Simulation summary

- tetragonal Ba3HfZr2O9 (No. 123): SevenNet-l3i5 (machine-learned potential) atomic volume 15 Å³/atom
- tetragonal vanadium(V) oxide (V2O5) (No. 139), with the lattice vectors of Ta2O5: DFT (LDA) magnetic moment 0.0 μB per atom
- cubic MoFe2Al (No. 225): DFT-PBEsol magnetic moment 0.2 μB per atom
- CsK2Ni3F9 (R-3m): PBE+U atomic volume 15 Å³/atom
- tetragonal NbRu, under uniaxial strain of -1% in the [110] direction: DFT-PBE density of electronic states g(E) within roughly 0.2 eV on either side of the Fermi level 1.156 states/eV per atom, Fermi velocity averaged over the Fermi surface 4.685 10⁵ m/s, strain energy 0.829 meV/atom, uniaxial stress σ (positive in tension) -1.540 GPa
- cubic RuSi2 (No. 225), with the lattice vectors of CoSi2: DFT-r2SCAN D(EF) 0.613 states/eV per atom, Fermi velocity averaged over the Fermi surface 6.434 10⁵ m/s, elastic tensor component C11 356.0 GPa, elastic tensor component C12 392.8 GPa, elastic tensor component C44 -34.97 GPa
- W2Mo2S3Se5 (P3m1): PBE+D3(BJ) CBM effective mass 0.59 m₀
- cubic La2ScGaO6 (No. 225): MACE-MPA-0 (machine-learned potential) shear modulus (VRH average) 43.40 GPa, Hill Young's modulus EH 120.2 GPa, elastic tensor component C11 305.5 GPa, elastic tensor component C12 109.7 GPa, elastic tensor component C44 23.38 GPa, Hill-averaged Poisson ratio 0.386
- hexagonal AgAuSe (No. 194): DFT-PBEsol ΔEf 0.2 eV per atom
- monoclinic AgAuPdSn (No. 6): r2SCAN+rVV10 (remark: doubtful: it includes the strain energy of another functional's geometry) ΔEf -0.2 eV per atom
- AlBNP (Pmm2): DFT-PBEsol theoretical density 3.102 g/cc, average nearest-neighbor distance 1.787 Å, cell length a 2.750 Å, lattice parameter b 3.381 Å, cell parameter along the c axis 4.765 Å, average P-site bond length (2 nearest neighbors) 2.015 Å
- triclinic sodium nickel oxide (NaNiO2) (No. 2), with the lattice vectors of NaMnO2: PBE+U magnetic moment 0.0 μB per atom
- hexagonal ordered Al0.5In0.5 (No. 187): DFT-PBE wavenumber of the lowest-lying optical phonon at the Brillouin zone centre (negative if imaginary) 53.57 cm-1
- triclinic scandium tantalate (ScTaO4) (No. 2), +1.5% [100] uniaxial strain, lateral dimensions fixed: LAK calculated band-gap energy 4.1 eV
- tetragonal titanium aluminide (TiAl) (No. 129): MEAM (force field) (remark: without LO-TO splitting) highest-frequency Γ mode without LO–TO splitting 357 cm-1
- triclinic ordered BeI1.25Br0.75 (No. 1): PBE+D3(BJ) hole effective mass (harmonic mean over directions) 2.668 m₀
- rhombohedral PtNiTe2 (No. 160): DFT (LDA) bulk modulus B0 75 GPa
- V4GeS8 (F-43m): DFT-HSE06 calculated band-gap energy 0.0 eV; vs expt.: band gap 0.35 eV (cubic lacunar spinel, single crystal, 300 K, infrared reflectivity)
- orthorhombic FeNi3B2 (No. 42): DFT-PBE cell length a 4.223 Å, lattice parameter b 7.126 Å, cell parameter along the c axis 7.069 Å, theoretical density 7.915 g/cc, average nearest-neighbor distance 2.133 Å, shortest B–neighbor distance in the first coordination shell 2.112 Å
- monoclinic CdMg5Te6 (No. 5), +2% [010] uniaxial strain, lateral dimensions fixed: HSE06@PBE calculated band-gap energy 1.0 eV
- Ag (Fm-3m): DFT-PBEsol elastic tensor component C44 53.23 GPa, Hill-averaged Poisson ratio 0.367, polycrystalline longitudinal elastic wave velocity vl 3.930 km s⁻¹, transverse elastic wave velocity in the polycrystal 1.802 km s⁻¹, Debye temperature (elastic) 236.7 K; vs expt.: C44 46.12 GPa (single crystal, 293 K, adiabatic), Poisson's ratio 0.37 (fcc, annealed), longitudinal speed of sound 3.6 km/s (isotropic), transverse speed of sound 1.59 km/s (polycrystal, 293 K), Debye temperature 227 K (from the heat capacity)
- TiVSn2S8 (C2/m): MACE-MPA-0 (machine-learned potential) wavenumber of the lowest-lying optical phonon at the Brillouin zone centre (negative if imaginary) -77.14 cm-1
- As2STe2, 2D form: HSE03 (remark: doubtful) EA 5.2 eV
- rhombohedral ordered Ge0.75Si0.25 (No. 160): HSEsol calculated band-gap energy 0.9 eV